At the r²SCAN+U level, the (121) surface of SmCrO3 in Pnma shows a γ$_{surf}$ of 1.66 J/m^2.

According to r²SCAN, Ge2MoO5 in P21/c has a crystallographic density D$_x$ of 3.93 g/cm^3, a ΔE vs. competing phases of 176 meV per atom and a cohesive energy E$_c$ of 5.09 eV atom⁻¹.

According to r²SCAN, a (107)-oriented surface of Ca$_2$Na$_5$ in I4/mmm has a γ$_{surf}$ of 0.30 J/m^2.

According to r²SCAN, a (110)-oriented surface of L12 GaFe$_3$ has a work function Φ of 4.13 eV.

At the r²SCAN level, hexagonal lanthanum oxysulphide shows a κ$_L$ along the highest-κ direction at 300 K (r2SCAN, BTE) of 11.69 W/m-K.

According to r²SCAN, a (110)-oriented surface of Zn$_2$GeSe$_4$ in I$\bar{4}$ has a γ$_{surf}$ of 0.65 J/m^2.

At the r²SCAN+rVV10 level, InZn$_3$CuS$_5$ in C222$_1$ shows a net magnetization of 0.00 μ_B/atom.

At the r²SCANh level, Bi6O8S in R-3 (remark: without LO-TO splitting) shows a maximum zone-center phonon frequency (no LO-TO splitting) of 648 cm-1.

At the HSE06, on the structure from r²SCAN, of the electrons alone, at long wavelengths level, LuMoO4 in P2/c shows a n of 2.194 and a birefringence of 0.078.

According to r²SCAN+rVV10, Th2Se5 in Pbcn has a bulk modulus B$_0$ of 91 GPa.

At the r²SCAN level, SnCa$_3$Te$_4$ in P4/mmm shows a modulus of rigidity (G) of 26 GPa and a Young's modulus of 64 GPa.

At the r²SCAN0 level, Ca$_3$Tl$_4$O$_9$ in Cm shows a total (electronic + ionic) dielectric constant of 21.9.

According to Boltzmann equation in r²SCAN, ZnCu$_2$SiTe$_2$Se$_2$ in P1 (temperature: 300) has an orientationally averaged κ$_{lat}$ at 300 K from r2SCAN of 5.5 W/m-K, a smallest principal value of the lattice thermal conductivity tensor at 300 K from the Boltzmann transport equation with r²SCAN of 5.28 W/m-K, a κ$_L$ anisotropy (max/min) at 300 K from the r²SCAN phonon BTE of 1.09, an average phonon broadening relative to mode frequency at 300 K from the BTE with the r2SCAN functional of 1.79 % and a relative coherence contribution to the lattice thermal conductivity at 300 K (BTE, r2SCAN) of 1.62 %.

According to r²SCAN, the (201) surface of Sc3CoSi2 in Pnma has a work function Φ of 3.76 eV.

According to HSE06, Cu$_2$AgSbTe$_4$ in I$\bar{4}$ has an enthalpy of formation of -0.14 eV atom⁻¹.

According to r²SCAN, 2H-aluminum monophosphide has an enthalpy of formation of -0.74 eV atom⁻¹. In the lab, AlP (F-43m) shows a formation enthalpy of -39.8 kcal/mol (298 K).

According to r²SCAN, GaBe$_2$AgSe$_4$ in I$\bar{4}$2m has a modulus of rigidity (G) of 32 GPa and a Young's modulus of 83 GPa.

According to r²SCAN+rVV10, TiLi$_2$Cl$_6$ in P$\bar{3}$1m has a bulk modulus B$_0$ of 19 GPa.

According to a symmetry test for piezoelectricity, wolframite-type manganese(II) molybdate in P2/c has a maximum thickness-mode coupling k_t² for longitudinal bulk acoustic waves of 0.0 %, a piezoelectric charge coefficient d$_{33}$ along the direction of its maximum of 0.0 pC/N, an absolute c-axis piezoelectric strain coefficient d$_{33}$ of 0.0 pC/N, a maximum longitudinal piezoelectric stress coefficient of 0.00 C/m2, a largest thin-film transverse piezoelectric coefficient e31,f of 0.00 C/m2 and a g$_{33}$,max of 0.0 mV m/N.

At the r²SCAN, harmonic level, Ta$_3$LiB$_8$ in P6/mmm (element: Li) shows a r2SCAN rms vibrational amplitude of Li per Cartesian direction at 298 K of 0.118 Å.

At the phonons at Γ and the response to a field (r²SCAN+rVV10) level, Bi4Te3S3 in R3m (temperature: 600, bands: hse06, carriers: holes, doping: 19) shows a DC dielectric constant specified in the AMSET settings of 64.7 and a ħω_po of 24 meV.

According to r²SCAN, Ni$_4$ScP$_3$ in Pnma (remark: the magnetic order is undecided) has a net magnetization of 0.06 μ_B/atom.

At the PBEsol, with independent particles level, InCa$_2$Ge$_2$ in P4/mbm (gap: HSE06, wavelength: 365, period: 100, width: 30, height: 150) shows a refractive index n of the film at 365 nm of 2.04 and a k$_{film}$(365 nm) of 2.93.

At the r²SCAN+U level, V3O6(AsO4) in P-1 shows a crystallographic density D$_x$ of 3.26 g/cm^3 and a ΔE vs. competing phases of 54 meV per atom.

According to r²SCAN, quasi-harmonic to first order, moganite (silicon(IV) oxide) has a r2SCAN-calculated average linear thermal expansivity at T = 300 K of 11.57 ×10⁻⁶ K⁻¹, a linear thermal expansivity α averaged from 300 K to 1000 K using the r2SCAN meta-GGA of 13.3 ×10⁻⁶ K⁻¹, a mode-averaged Grüneisen parameter at 300 K calculated with the r²SCAN functional of 0.44 and a r2SCAN thermal pressure coefficient at 300 K of 0.85 MPa/K. Measurements on SiO2 (amorphous, fused silica) find a linear thermal expansion coefficient of 0.55 10⁻⁶/K (mean). Measurements on SiO2 (quartz, P3121) find a Grüneisen parameter of 0.68.

According to r²SCAN+rVV10, barium polonide in Fm$\bar{3}$m has a crystallographic density D$_x$ of 6.30 g/cm^3, a ΔE vs. competing phases of -278 meV per atom and a cohesive energy E$_c$ of 4.20 eV atom⁻¹. When it is measured, the density is 6.3 g/cm³ (halite type).

At the r²SCAN level, a (10$\bar{1}$)-oriented surface of NiY$_2$ in C2/m shows a work function Φ of 2.75 eV.

At the r²SCAN level, Ca2BeN2 in I4/mmm shows a cell volume per atom of 14.4 Å3/atom.

At the r²SCAN level, Pr2C2Te in C2/c shows a Λ$_{50}$ at 300 K (phonon BTE, r2SCAN) of 11.9 nm and a proportion of heat-carrying phonon scattering due to four-phonon interactions in an r2SCAN BTE calculation at 300 K of 13.0 %.

At the Slack's formula on r²SCAN's elastic constants level, Gd2Hf2O7 in Fd-3m shows a Slack-model lattice thermal conductivity κ$_L$ at 300 K of 9.6 W/m-K. As measured, it has a thermal conductivity of 1.8 W/(m K) (polycrystal, 295 K).

At the HSE06 level, NdKO$_2$ in R$\bar{3}$m (remark: 4f levels left out) shows a computed E$_g$ (direct) of 5.22 eV and a computed E$_g$ (with SOC) of 5.10 eV.

According to r²SCAN, lithium trichlorostannate in R3c has a bulk modulus B$_0$ of 13 GPa.